DFT results

## intermetallic IrCu$_3$Al$_6$ (space group P3m1)
r2SCAN results
ρ: 6.06 g/cm³
energy relative to competing phases: -5 meV atom⁻¹
cohesive energy per atom: 4.48 eV per atom
Fermi-level density of states: 0.16 per eV per atom

## iron aluminum oxide (FeAlO$_3$) (space group R3c)
r2SCAN results
mean atomic volume: 9.2 Å³ per atom
observed: FeAlO3 (Pna21): volume = 9.82 Å³/atom (30 K, diffraction)

## NaCrOF$_2$ (space group C2/c)
HSE06 results
calculated energy gap: 2.95 eV

## Rb3N2Br9 (space group P4/mmm)
r2SCAN results
ρ: 2.82 g/cm³
energy relative to competing phases: 63 meV atom⁻¹
cohesive energy per atom: 2.55 eV per atom

## intermetallic Fe$_2$NiPd (space group P4/mmm)
r2SCAN results
total magnetic moment per atom: 1.75 μB per atom

## lithium magnesium nitride (LiMgN) (space group Pnma)
r²SCANh results
calculated smallest valence-to-conduction band separation at the same k-point: 3.60 eV
ρ: 2.45 g/cm³
energy relative to competing phases: -70 meV atom⁻¹
observed: LiMgN (alloy, Fm-3m): band gap = 3.2 eV (photoacoustic spectroscopy); LiMgN (antifluorite type): density = 2.41 g/cm³

## cobalt palladium fluoride (CoPd$_2$F$_6$) (space group P4$_2$/mnm)
a study of an altermagnet's splitting in HSE06 (with r²SCAN+U's k-mesh correction) results
HSE06-calculated average altermagnetic (AM) splitting of opposite-spin bands: 0.043 eV

## BaInO$_2$F (space group P4/mmm)
r2SCAN results
total magnetic moment per atom: 0.00 μB per atom

## iron phosphide (Fe$_8$P) (space group R-3)
r2SCAN results
total magnetic moment per atom: 2.30 μB per atom

## cesium beryllium manganese selenide (Cs$_2$BeMn$_2$Se$_4$) (space group P4$_2$/nnm)
r2SCAN results
maximum local moment m$_{max}$: 4.19 μB
saturation magnetic polarisation J$_s$: 0.00 T
energy of the lowest non-ferromagnetic order relative to the ferromagnetic state: -100 meV per magnetic atom

## NO$_2$I (space group P2$_1$/m)
r²SCAN+D4 results
E$_f$: -0.06 eV per atom

## lithium chromium manganese arsenide (Li$_2$CrMn$_2$As$_3$) (space group R-3m)
r2SCAN results
maximum local moment m$_{max}$: 4.02 μB
saturation magnetic polarisation J$_s$: 0.00 T
energy of the lowest non-ferromagnetic order relative to the ferromagnetic state: -144.3 meV per magnetic atom

## TaSeBr (space group C2/m)
r2SCAN results
mean atomic volume: 25.4 Å³ per atom

## lithium lanthanum nickel oxide (Li$_2$LaNiO$_4$) (space group I-42m)
r²SCAN+U results
total magnetic moment per atom: 0.38 μB per atom

## Cr$_3$C$_2$N (space group R-3m)
PBE results
bulk elastic modulus: 332 GPa

## KMn(CO$_3$)$_2$ (space group P-1)
r²SCAN+U fit to orders results
magnon bandwidth from energy mapping: 13 meV
Curie-Weiss temperature from energy mapping: -1 K
magnon speed from a fit to the energies of magnetic configurations: 3.6 km s⁻¹
mean-field Néel temperature T_N from energy mapping: 66 K

## rutile CrO2 (space group P42/mnm), double counting: following, kelvin: 600
PBEsol+DMFT at 600 K results
magnetic-ion character at the poorer band edge in DMFT, set to 0 if gapless or if a wide band determines the gap: 0.0 %

## Mn$_4$PN$_5$ (space group C2)
r2SCAN results
E$_f$: -0.60 eV per atom

## TiVBN (space group Cmcm)
r2SCAN results
E$_f$: -1.39 eV per atom

## SrLaMgRuO₆ (space group Pc)
r2SCAN results
maximum local moment m$_{max}$: 1.55 μB
saturation magnetic polarisation J$_s$: 0.00 T
energy of the lowest non-ferromagnetic order relative to the ferromagnetic state: -30 meV per magnetic atom

## Ca$_2$NI (space group P6$_3$/mmc)
r²SCANh results
mean atomic volume: 22.7 Å³ per atom

## ScMnC2 (space group P4/nmm)
r2SCAN results
E$_f$: -0.28 eV per atom

## intermetallic LaYBi (space group I4/mmm)
r2SCAN results
ρ: 7.33 g/cm³
energy relative to competing phases: 21 meV atom⁻¹
cohesive energy per atom: 4.30 eV per atom
Fermi-level density of states: 0.63 per eV per atom

## ScO(NH$_2$) (space group Pmmn)
r²SCAN+rVV10 results
ρ: 2.61 g/cm³
energy relative to competing phases: 12 meV atom⁻¹
cohesive energy per atom: 5.09 eV per atom

## tantalum cobalt germanide (TaCoGe) (space group F-43m)
r2SCAN results
total magnetic moment per atom: 0.00 μB per atom

## Ca$_7$Zr$_3$Sb$_2$O$_{18}$ (space group P1)
r²SCANh results
mean atomic volume: 12.8 Å³ per atom

## scandium nickel iridium silicide (ScNiIrSi$_3$) (space group I4/mmm)
r2SCAN results
E$_f$: -0.78 eV per atom

## potassium chromium technetium oxide (K$_2$CrTcO$_6$) (space group Fm-3m)
r²SCAN+U results
E$_f$: -1.93 eV per atom

## cesium nickel sulfide (Cs$_2$Ni$_3$S$_4$) (space group P6$_3$/mmc)
r²SCAN+rVV10 results
modulus of elasticity in shear: 7 GPa
Young's modulus of elasticity: 20 GPa

## KCoO2 (space group I-42d)
PBE+U results
E$_f$: -1.40 eV per atom

## barium samarium platinum oxide (BaSm$_2$PtO$_5$) (space group P4/mbm)
r2SCAN results
remark: 4f levels left out
calculated energy gap: 2.95 eV

## Fe2WO6 (space group Pbcn)
r²SCAN+U+rVV10 results
mean atomic volume: 10.5 Å³ per atom
observed: volume = 10.59 Å³/atom (diffraction)